LDA (VWN) run on TiNb2TaC4 (space group P2/m) finished: density of states within about 0.2 eV of the Fermi level = 0.349 states/eV per atom
PET-OMat-S (machine-learned potential) run on AgTaNbMo3 (space group Cmm2) finished: lowest optical phonon at the zone centre (negative if imaginary) = 18.91 cm⁻¹
DFT-PBEsol run on InGa₂As₂Sb (space group P3m1, No. 156) finished: lowest optical phonon at the zone centre (negative if imaginary) = 33.26 cm⁻¹
PW91 run on Pb2SSe (space group R-3m), +0.5% biaxial strain in the (0001) plane finished: volume = 28.5 Å³ per atom
DFT-PBE run on In2Sc4GaN7 (space group Imm2) finished: density = 5.820 g/cm³, mean distance to the nearest neighbour = 2.234 Å, lattice constant a = 3.217 Å, lattice constant b = 4.587 Å, lattice constant c = 22.32 Å, mean distance from the Ga site to its 6 nearest neighbours = 2.235 Å
PET-OMat-S (machine-learned potential) run on D019 Ti₃Ga (space group P6₃/mmc, No. 194), under biaxial strain of -0.75% in the (0001) plane finished: lowest optical phonon at the zone centre (negative if imaginary) = 144.4 cm⁻¹
DFT (r2SCAN) run on Zn3P2 (space group Pn-3m), at 8 GPa finished: density of states within about 0.2 eV of the Fermi level = 0.081 states/eV per atom
SCAN run on Cu₆AlGe (space group Pmm2, No. 25) finished: density of states within about 0.2 eV of the Fermi level = 0.267 states/eV per atom
HSE06@PBE run on HfMoO5 (space group Pmn21), +2.4% uniaxial strain along [010] finished: calculated band gap = 2.36 eV
DFT-PBEsol run on pyrite-type platinum diantimonide (remark: without LO-TO splitting) finished: highest zone-center phonon frequency = 193 cm⁻¹ [expt.: highest zone-centre phonon 202 cm⁻¹ (single crystal, 295 K, far-infrared reflectivity)]
DFT (LDA) run on FePd (space group R-3m), -3% biaxial strain in the (10-10) plane, other dimensions held finished: net magnetic moment = 1.52 μB per atom [expt.: unstrained FePd (alloy, Fm-3m): saturation moment per atom 1.685 μB (magnetic induction)]
MACE-MPA-0 (machine-learned potential) run on Al₄B₄P₅As₃ (space group P3m1, No. 156) finished: shear modulus (Hill average) = 39.90 GPa, Young's modulus (Hill average) = 105.2 GPa, elastic constant C11 = 133.5 GPa, elastic constant C12 = 67.36 GPa, elastic constant C13 = 63.07 GPa, elastic constant C33 = 235.5 GPa